Computed values

Compound, Space group, System, Functional, Remark, Result, lab value
orthorhombic BiIr2NbS8, No. 31, "2D slab, 2 layers", HSE, -, computed E_g (direct) 0.916 eV, -
B2 RuTi(110) slab, -, 12.9 Å film, GGA-PBE, -, computed energy band gap 0.00 eV, "bulk RuTi (B2, Pm-3m): band gap = 0 eV (a metal, no gap)"
wurtzite ZnSe(10-10) slab, No. 186, 6.9 Å film, HSE06@PBE, -, computed energy band gap 2.90 eV, "bulk ZnSe (wurtzite, P63mc): band gap = 2.83 eV (300 K)"
monoclinic NiAg2Cu3(100) slab, No. 12, 15.9 Å film, GGA-PBEsol, -, E_vac − E_F 4.45 eV, -
hexagonal SrAgAs, No. 194, "neutral hydrogen in an interstitial position, 24-atom cell, from the pure elements", PET-MAD-S 1.6+D3(BJ) (machine-learned potential), -, formation energy E_f 0.86 eV, -
trigonal GaAlNP(11-20) slab, No. 156, 3.5 Å film, GGA-PBEsol, -, surface energy 0.47 J m-2, -
orthorhombic Cu2GeSe3, -, -, GGA-PBEsol, -, cell volume per atom 21.3 A^3/atom, "Cu2GeSe3 (Cc): volume = 21.48 Å³/atom (293 K, diffraction)"
tetragonal ordered AlAs0.5P0.5, No. 123, -, PBE+D3(BJ), -, bulk modulus 98 GPa, -
SnSi9, Cm, "neutral Sn-on-Si antisite (site 1 of 9), 30-atom cell, Si-rich", GGA-PBEsol, -, formation energy E_f -0.28 eV, -
Co3RhAg2Cu2, P1, -, LDA, doubtful: it includes the strain energy of another functional's geometry, formation energy per atom 0.29 eV per atom, -
cubic CsKAgSbCl6, No. 216, -, r²SCAN, -, electron effective mass 0.37 m_e, -
monoclinic Sc2InN3, No. 12, -, r²SCAN+D3(BJ), doubtful: it includes the strain energy of another functional's geometry, formation energy per atom -1.48 eV per atom, -
tetragonal ordered In0.5Al0.5Sb(110) slab, No. 122, 6.7 Å film, GGA-PBEsol, -, IP 4.81 eV, -
monoclinic ordered Sb2S1.5Te1.5(010) slab, No. 12, 8.2 Å film, r²SCAN, doubtful: it includes the strain energy of another functional's geometry, surface energy 0.12 J m-2, -
monoclinic ordered CsMgCl1.5I1.5, No. 6, -, MACE-MPA-0 (machine-learned potential), -, highest Γ-point phonon frequency of the simulation cell 325.4 cm⁻¹, -
güggenite (MgCu2O3), -, -, PET-OMat-S (machine-learned potential), -, cell volume per atom 10.4 A^3/atom, volume = 9.94 Å³/atom (diffraction)
trigonal TaSi2C2Sn, No. 156, -, GGA-PBE, -, cell volume per atom 14.5 A^3/atom, -
SnSiO4, Cmmm, -, LDA, doubtful: it includes the strain energy of another functional's geometry, formation energy per atom -2.50 eV per atom, -
monoclinic Hf5ZrN6, No. 10, "nitrogen-site chlorine (site 2 of 4), 1 in 12", GGA-PBEsol, -, substitution energy E_sub 5.05 eV, -
Ta2WSi6, -, "film, in (001) orientation,, about 13 Å thick ({0001} on the underlying hexagonal axes), with Hf for the outermost Ta", revPBE, -, N(E) within ~0.2 eV of E_F 0.422 states/eV per atom, -
SnGeSb2Te5, Cm, "(010) surface, 12.4 Å film", PET-OMat-S (machine-learned potential), -, surface energy 0.07 J m-2, -
orthorhombic Si3C(110) slab, No. 44, 12.9 Å film, r²SCAN, -, N(E) within ~0.2 eV of E_F 0.155 states/eV per atom, -
IrCuAl2, P4/mmm, -, PET-MAD-S 1.6 (machine-learned potential), -, formation energy per atom -0.64 eV per atom, -
orthorhombic ordered Sn0.125Ge0.875, No. 38, "germanium-site arsenic (site 2 of 5), 7.14% As", rSCAN, -, N(E) within ~0.4 eV of E_F 0.151 states/eV per atom, -